{"formula": "KBaOsO4", "sg": "I4mm", "xc": "r²SCAN", "largest atom-resolved magnetic moment [μB]": 1.10, "magnetisation μ0M [T]": 0.00, "FM stabilisation energy against the most favourable competing order [meV per magnetic atom]": -180.7}
{"formula": "Ba4Fe4O9", "sg": "Fmmm", "xc": "r²SCAN", "largest atom-resolved magnetic moment [μB]": 3.79, "magnetisation μ0M [T]": 0.00, "FM stabilisation energy against the most favourable competing order [meV per magnetic atom]": -237}
{"formula": "Nb2V2O7F5", "sg": "P1", "xc": "r2SCAN+rVV10", "largest atom-resolved magnetic moment [μB]": 0.68, "magnetisation μ0M [T]": 0.00, "FM stabilisation energy against the most favourable competing order [meV per magnetic atom]": -1.1}
{"formula": "NaCa2GdTe4", "sg": "I4/mmm", "xc": "r2SCAN+rVV10", "largest atom-resolved magnetic moment [μB]": 7.03, "magnetisation μ0M [T]": 0.00, "FM stabilisation energy against the most favourable competing order [meV per magnetic atom]": -5}
{"formula": "BiFeIrO6", "sg": "P312", "xc": "r2SCAN+U", "largest atom-resolved magnetic moment [μB]": 3.93, "magnetisation μ0M [T]": 0.00, "Fermi-level spin polarization magnitude [%]": 0.0, "FM stabilisation energy against the most favourable competing order [meV per magnetic atom]": -22.1}
{"formula": "LiCoNiSn", "sg": "F-43m", "xc": "r²SCAN", "largest atom-resolved magnetic moment [μB]": 1.50, "magnetisation μ0M [T]": 0.00, "Fermi-level spin polarization magnitude [%]": 0.0, "FM stabilisation energy against the most favourable competing order [meV per magnetic atom]": -84}
{"formula": "Cs3AgCoO4", "sg": "C2/m", "xc": "r²SCAN", "largest atom-resolved magnetic moment [μB]": 2.90, "magnetisation μ0M [T]": 0.00, "FM stabilisation energy against the most favourable competing order [meV per magnetic atom]": -24}
{"formula": "LuTiO3", "sg": "Pnma", "xc": "r2SCAN+rVV10", "largest atom-resolved magnetic moment [μB]": 0.65, "magnetisation μ0M [T]": 0.21, "FM stabilisation energy against the most favourable competing order [meV per magnetic atom]": 10}
{"formula": "Li2ThMn4Ge4", "sg": "I4/mmm", "xc": "r²SCAN", "largest atom-resolved magnetic moment [μB]": 3.62, "magnetisation μ0M [T]": 0.00, "Fermi-level spin polarization magnitude [%]": 0.0, "FM stabilisation energy against the most favourable competing order [meV per magnetic atom]": -126}
{"formula": "Rb2MgNiCl6", "sg": "P-3m1", "xc": "r2SCAN+rVV10", "largest atom-resolved magnetic moment [μB]": 1.59, "magnetisation μ0M [T]": 0.00, "FM stabilisation energy against the most favourable competing order [meV per magnetic atom]": -3}
{"formula": "hexagonal NiSe", "sg": "P63/mmc", "xc": "r²SCAN", "largest atom-resolved magnetic moment [μB]": 1.13, "magnetisation μ0M [T]": 0.00, "FM stabilisation energy against the most favourable competing order [meV per magnetic atom]": -179}
{"formula": "UNS", "sg": "P4/nmm", "xc": "r2SCAN+rVV10", "largest atom-resolved magnetic moment [μB]": 1.02, "magnetisation μ0M [T]": 0.25, "Fermi-level spin polarization magnitude [%]": 100, "FM stabilisation energy against the most favourable competing order [meV per magnetic atom]": 12}
{"formula": "Tl8Co3Cl14", "sg": "Ima2", "xc": "r2SCAN+U+rVV10", "largest atom-resolved magnetic moment [μB]": 2.57, "magnetisation μ0M [T]": 0.00, "FM stabilisation energy against the most favourable competing order [meV per magnetic atom]": -1}
{"formula": "MgMn2N3", "sg": "P3112", "xc": "r²SCAN", "largest atom-resolved magnetic moment [μB]": 2.96, "magnetisation μ0M [T]": 0.00, "FM stabilisation energy against the most favourable competing order [meV per magnetic atom]": -24}
{"formula": "VMn2Rh", "sg": "Fm-3m", "xc": "GGA-PBE", "largest atom-resolved magnetic moment [μB]": 2.88, "magnetisation μ0M [T]": 0.91, "Fermi-level spin polarization magnitude [%]": 43}
{"formula": "trirutile iron tellurate", "xc": "r2SCAN+U", "largest atom-resolved magnetic moment [μB]": 4.02, "magnetisation μ0M [T]": 0.00, "FM stabilisation energy against the most favourable competing order [meV per magnetic atom]": -85, "lab value": "ordered moment 4.19 μB (powder, for Fe, 4.2 K, neutron diffraction)"}